At the LDA level, RbLiS (P-6m2) shows a volume per atom of 23 Å^3/atom. Experimentally, RbLiS (P4/nmm) has a volume of 23.67 Å³/atom (diffraction).